Simulation summary

compound  symmetry  system  theory  remark  result  experimental value
gamma-Ni2SiO4  -  biaxially strained by -0.8% in the (110) plane  PBEsol  without LO-TO splitting  highest phonon wavenumber at q = 0 (without LO–TO splitting) 806 cm⁻¹  unstrained Ni2SiO4 (spinel, Fd-3m): highest zone-centre phonon = 849 cm⁻¹ (Raman)
MoRu3Al2  Cmmm  -  r2SCAN+SOC  -  mean atomic volume 13.8 Å³/atom  -
V2Co3Al  P4/mmm  -  PBEsol  -  average DOS within approximately ±0.4 eV of the Fermi level 0.941 states/eV per atom; spin polarization P close to the Fermi level 38.45 %; highest phonon frequency at q = 0 for the cell used in the calculation 353.3 cm⁻¹; highest spin magnetic moment among all atomic sites 1.288 Bohr magnetons  -
VFe4Pd  F-43m  -  r2SCAN+rVV10  doubtful  mean atomic volume 12.8 Å³/atom  -
CuO  P4_2/mmc  at the lattice parameters of AgO  HSE06  without LO-TO splitting  highest phonon wavenumber at q = 0 (without LO–TO splitting) 302 cm⁻¹  unstrained CuO (monoclinic tenorite, C2/c): highest zone-centre phonon = 633.5 cm⁻¹ (powder, in situ Raman)
ordered W0.5Mo0.5S1.5Se0.5  P3m1  [0001] axis strained uniaxially by +2.4%  rev-vdW-DF2  -  strain energy 1.084 meV/atom; uniaxial stress σ (positive in tension) 0.963 GPa  -
ordered In0.375Ga0.625P0.25As0.75  R3m  biaxially strained by +1.6% in the (0001) plane  r2SCAN  -  calculated minimum vertical band gap 0.245 eV  -
ordered CaSe0.8Te0.2  Immm  -  PBEsol  -  mean atomic volume 26.4 Å³/atom  -